Simulation summary

| compound | space group | system | functional | remark | result | experimental value |
|---|---|---|---|---|---|---|
| Pt2PbO4 | P-1, #2 | Cu replacing Pt (Cu_Pt) (site 3 of 4), 1/8 substitution | GGA-PBEsol | - | ΔE_sub 0.17 eV | - |
| Ag3Sb(100) | Pmmn, #59 | 9.6 Å slab | PET-OMat-S (machine-learned potential) | - | surface energy γ 0.44 J m-2 | - |
| high-temperature clinoenstatite (magnesium metasilicate) | - | (001) surface plane, 9.8 Å slab | HSE06@PBE | - | conduction band minimum below the vacuum level 2.66 eV | - |
| tripotassium phosphide(0001) | P63/mmc, #194 | 20.3 Å slab | r²SCAN | - | valence band maximum below the vacuum level 2.06 eV | - |
| PbCdS2 | R-3m, #166 | - | PBE0@PBE | - | calculated energy gap 1.94 eV | - |
| nickel | - | - | WC | - | N(E) within ~0.4 eV of E_F 1.500 states/eV per atom; spin polarization near E_F -65.34 %; maximum atom-resolved spin moment 0.670 μB | ordered moment = 0.62 μB (for Ni, neutron scattering) |
| B1 scandium(III) nitride | - | W replacing Sc (W_Sc), 1/16 substitution | GGA-PBEsol | doubtful: it includes the strain energy of another functional's geometry | ΔE_sub 2.51 eV | - |
| Ga2Al3P5 | Cm | (010) surface, 5.8 Å film | r²SCAN | - | conduction band minimum below the vacuum level 5.03 eV | - |
| As4P3I3 | Cm, #8 | free-standing 2D crystal, 4 ML | PBE+D3(BJ) | - | average nearest-neighbor distance ⟨d_NN⟩ 2.463 Å; thickness t measured between outermost atomic centres 27.18 Å; mean interlayer d-spacing 7.152 Å | - |
| indium monoantimonide | - | (110)-oriented slab, about 9 Å thick, with arsenic in place of the outermost antimony | GGA-PBEsol | - | average nearest-neighbor distance ⟨d_NN⟩ 2.699 Å; thickness t measured between outermost atomic centres 7.071 Å; substituent–host NN distance in the slab 2.647 Å | - |
| zirconium(I) chloride | - | S replacing Cl (S_Cl) in a sheet, 25% S substitution | GGA-PBEsol | - | thickness t measured between outermost atomic centres 5.807 Å; mean dopant-site bond length (CN = 3) 2.503 Å; relative change in area per atom 1.692 % | - |
| ScGaAlInO6 | R3, #146 | - | r²SCAN | - | c44 90.72 GPa; highest Γ-point phonon frequency of the simulation cell 684.4 cm-1; Poisson's ratio (Hill) 0.299; polycrystalline longitudinal elastic wave velocity v_l 7.806 km/s; polycrystalline transverse sound velocity 4.182 km/s; Debye temperature derived from elastic moduli 633.5 K | - |
| rutile tin(IV) oxide(110) | - | 6.8 Å slab | r²SCAN | - | conduction band minimum below the vacuum level 6.53 eV | SnO2 (rutile, P42/mnm): electron affinity = 4.5 eV (approximate, from conduction band minimum versus vacuum) |
| In4Te2SeS | Pm, #6 | free-standing 2D crystal, 2 ML | DFT-LDA | - | conduction band minimum below the vacuum level 4.74 eV | - |
| double perovskite Ba2AgO6I | - | Te replacing I (Te_I), 1/4 substitution | GGA-PBE | doubtful: it includes the strain energy of another functional's geometry | ΔE_sub -2.62 eV | - |
| TiTa2(0001) | P-3m1, #164 | 5.7 Å slab | GGA-PBEsol | - | average nearest-neighbor distance ⟨d_NN⟩ 2.679 Å; film thickness (nucleus to nucleus) 3.938 Å; shortest nearest-neighbor distance 2.660 Å | - |
| SnGeSTe | R3m | (11-20) surface, 8.2 Å film | HSE | - | valence band maximum below the vacuum level 4.90 eV | - |
| PdTeSe(11-20) | P3m1, #156 | 3.9 Å slab | rev-vdW-DF2 | - | calculated smallest direct gap 0.686 eV | - |
| TiNbAlC | P-3m1, #164 | neutral interstitial H (H_i), 32-atom cell, chemical potentials of the pure elements | DFT-LDA | - | formation energy E_f -0.28 eV | - |
| zinc-blende tungsten monocarbide | - | - | r²SCAN | - | N(E) within ~0.4 eV of E_F 0.508 states/eV per atom | - |
| anti-CdCl2-type cesium monoxide(11-20) | - | 6.2 Å slab | r²SCAN | - | average nearest-neighbor distance ⟨d_NN⟩ 2.642 Å; film thickness (nucleus to nucleus) 4.379 Å | - |
| Ga3AlO6 | R3, #146 | - | MACE-MPA-0 (machine-learned potential) | - | atomic volume 9.6 Å^3/atom | - |
| sodium bismuth disulfide(11-20) | R-3m, #166 | 8.1 Å slab | GGA-PBE | - | surface energy γ 0.34 J m-2 | - |
| CsCl-type ruthenium monosilicide | - | neutral interstitial B (B_i), 32-atom simulation cell | GGA-PBEsol | - | N(E) within ~0.4 eV of E_F 0.273 states/eV per atom | - |
| Be5ZnO6 | Cm, #8 | neutral Be vacancy (V_Be) (site 5 of 5), 36-atom cell, chemical potentials of the pure elements | GGA-PBEsol | doubtful: it includes the strain energy of another functional's geometry | formation energy E_f 8.43 eV | - |
| GaAl3O6 | R3, #146 | neutral Al vacancy (V_Al) (site 1 of 3), 40-atom cell, chemical potentials of the pure elements | GGA-PBEsol | - | formation energy E_f 12.30 eV | - |
| α-cristobalite GeO2 | P41212 | - | PBE+D3(BJ) | - | calculated energy gap 3.29 eV | GeO2 (rutile, P42/mnm): band gap = 4.68 eV |
| Na4SeSO8 | F222 | neutral Na interstitial, 28-atom cell | r²SCAN | - | total spin magnetic moment of the cell 1 μB; maximum atom-resolved spin moment 0.289 μB | - |
| beta-gallium monoselenide | P63/mmc, #194 | - | r²SCAN+D3(BJ) | doubtful: it includes the strain energy of another functional's geometry | ΔE_f -0.68 eV/atom | GaSe (phase not stated): formation enthalpy = -146.4 kJ/mol (298 K) |
| In2SeS | Pm, #6 | free-standing 2D crystal, 2 ML | r²SCAN+D3(BJ) | - | cleavage energy E_cl 0.25 J m-2 | - |
| caesium hexachloroplatinate | Fm-3m, #225 | neutral interstitial Li (Li_i), 36-atom cell, chemical potentials of the pure elements | GGA-PBE | - | formation energy E_f -1.32 eV | - |
| NaGeN(11-20) | P63mc, #186 | 9.3 Å slab | HSE | - | valence band maximum below the vacuum level 3.56 eV | - |